Task: estimate the SevenNet-l3i5 (machine-learned potential) result for TiNbMoRu [F-43m].
Answer: volume per atom 16.0 Å3/atom

In the lab, Nb (Im-3m) shows a resistivity of 15.2 μΩ cm (polycrystal, 273 K, handbook value).
Task: estimate the GGA-PBEsol result for bcc Nb.
Answer: room-temperature resistivity 16.4 uOhm cm

When Ba2MnTeO6 (Fm-3m) is measured, the ordered moment is 4.34 μB (for Mn, 2.1 K, neutron powder diffraction).
Q: What does HSEsol give for Ba2MnTeO6 [Fm-3m] (remark: not the ground state)?
A: The largest atomic spin magnetic moment is 4.396 μ_B.

Q: What does HSE give for ordered Rb0.5K0.5CaSb [P4mm]?
A: The calculated min. direct gap is 2.280 eV.

Task: estimate the SevenNet-l3i5 (machine-learned potential) result for YCO [C2/m].
Answer: volume per atom 14.3 Å3/atom

Q: What does GGA-PBEsol give for Ta4Rh3Au5 [Cm]?
A: The B0 is 227 GPa.

Q: What does PET-OMAD-S (machine-learned potential) give for cubic perovskite BaMoO3 [Pm-3m] (-2% uniaxial strain along [111])?
A: The volume per atom is 12.9 Å3/atom.

Task: estimate the PET-OMAD-S (machine-learned potential) result for ordered Al0.25In0.75P0.75As0.25 [Pm].
Answer: θD from elastic constants 296.2 K

Task: estimate the MACE-MPA-0 (machine-learned potential) result for Sr3CaBi6 [C2].
Answer: B0 36 GPa

Q: What does r²SCAN give for TiPd3Zn2 [P4/mmm]?
A: The ΔHf is -0.60 eV atom⁻¹.

Task: estimate the GGA-PBEsol result for CuTlGeS4 [I-4].
Answer: conduction-band effective mass 0.13 m0

Task: estimate the HSE result for SrNbIr2Al [I-4m2].
Answer: electronic density of states near the Fermi level (within about 0.2 eV) 0.716 states/eV per atom

Task: estimate the r²SCAN result for AlGa3N2As2 [P3m1].
Answer: ΔHf -0.22 eV atom⁻¹

Task: estimate the DFT-LDA result for LaRhSi3 [I4mm].
Answer: volume per atom 17.4 Å3/atom

Task: estimate the r²SCAN+SOC result for BeCd3SeTe3 [Cm].
Answer: volume per atom 30.2 Å3/atom

Task: estimate the HSE result for AgPS [Pnma] (-2.4% biaxial strain in the (001) plane).
Answer: calculated min. direct gap 1.134 eV, strain-induced change in total energy 6.453 meV/atom and mean biaxial stress (tension positive) -2.105 GPa